DFT results

Ge1 Pt1 Zr1 (F-43m, No. 216) by DFT-r2SCAN -> mass density 10.16 g/cm3, energy above the convex hull of competing phases -225 meV per atom, atomization energy per atom 6.20 eV per atom
cesium hexafluorotantalate (R-3, No. 148) by DFT-r2SCAN -> shear elastic modulus 7 GPa, E 18 GPa
Be2 C4 Hf1 W2 (R-3m, No. 166), no spin by DFT-HSE06 -> mass density 12.03 g/cm3
Al1 Cs1 P2 Si7 (P21/m, No. 11), temperature: 300 by Boltzmann equation in PET-MAD, on a structure that the potential relaxed and DFT didn't -> coherence (tunnelling) conductivity normalised to total κ_L at 300 K (BTE, MLIP force constants) 2.64 %, relative contribution of four-phonon processes to the scattering of heat-carrying modes at 300 K, from the Boltzmann transport equation with a machine-learned potential 7.0 %, phonon mean free path at 50% cumulative lattice thermal conductivity at 300 K (BTE, machine-learning potential) 24.2 nm, κ_lat (a axis, 300 K, MLIP-BTE) 13.76 W m-1 K-1, lattice thermal conductivity κ_b at 300 K from BTE calculations with an ML potential 15.77 W m-1 K-1, c-axis lattice thermal conductivity at 300 K from the Boltzmann transport equation with a machine-learned potential 2.90 W m-1 K-1
Li4C4Bi (R-3m) by DFT-r2SCAN -> mass density 3.50 g/cm3, energy above the convex hull of competing phases 71 meV per atom, atomization energy per atom 4.57 eV per atom, DOS at E_F 0.12 per eV per atom
As1 Ge1 In2 Li1 (R3m, No. 160) by r2SCAN+rVV10 -> bulk modulus K 55 GPa
(100) barium orthotitanate surface (P21/c, No. 14) by DFT-r2SCAN -> surface energy σ 0.7 J m⁻²
S1 Se1 Si1 (Pna21, No. 33) by DFT-r2SCAN -> mass density 3.17 g/cm3, energy above the convex hull of competing phases 56 meV per atom, atomization energy per atom 3.97 eV per atom [observed: S1 Se1 Si1 (phase not stated): density = 2.63 g/cm³ (orthorhombic, shock-synthesised)]
BaZnOS (Cmcm) by r2SCANh -> calculated lowest direct bandgap 3.70 eV, mass density 5.35 g/cm3, energy above the convex hull of competing phases -12 meV per atom
ordered In0.5Ga0.5O (I4/mcm, No. 140) by HSE06+D3 -> calculated lowest direct bandgap 1.25 eV, calculated E_g^SOC 1.21 eV, mass density 6.19 g/cm3, energy above the convex hull of competing phases 254 meV per atom
PtGaS (P21/c) by DFT-HSE06 -> E_f -0.6 eV per atom
Au9 Cs1 Ga16 (P4/mmm, No. 123) by r2SCAN+rVV10 -> bulk modulus K 46 GPa
Sr4PtSb2 (I-42d) by DFT-r2SCAN -> cell volume per atom 33 Å3/atom
F1 S1 Sb1 (P21/c, No. 14) by r2SCAN+rVV10 -> cell volume per atom 21 Å3/atom
W5NiIr4 (P21/m) by DFT-r2SCAN -> calculated band gap 0.0 eV
hcp Ru (P63/mmc) by DFT-r2SCAN -> shear elastic modulus 210 GPa, E 522 GPa [observed: shear modulus = 173 GPa (hcp, 298 K, annealed), Young's modulus = 414 GPa (static)]
(22-1) Ni5 Si3 surface (C2/c, No. 15), no spin by DFT-r2SCAN -> surface energy σ 1.9 J m⁻²
Hg2GeSe4 (Pc) by r2SCAN+rVV10 -> cell volume per atom 27 Å3/atom [observed: Hg2GeSe4 (I-4): volume = 25.93 Å³/atom (diffraction)]
Cu1 Li1 O2 (P21/c, No. 14) by r2SCAN+U -> cell volume per atom 9 Å3/atom
La1 O5 Tc1 (Cc, No. 9) by DFT-r2SCAN -> E_f -2.3 eV per atom
Cd1 P14 Sn1 (Pnma, No. 62) by DFT-r2SCAN -> calculated band gap 1.6 eV
antiperovskite rubidium auride oxide (Pm-3m, No. 221) by DFT-HSE06 -> calculated band gap 1.0 eV
manganese hexafluorozirconate (R-3, No. 148) by PBEsol+U (remark: relaxed again into space group Fm-3m, with a volume 22% larger than its try's; without LO-TO splitting) -> maximum zone-center phonon frequency (no LO-TO splitting) 634 1/cm
2H-LiNbS2 by DFT-r2SCAN -> shear elastic modulus 62 GPa, E 149 GPa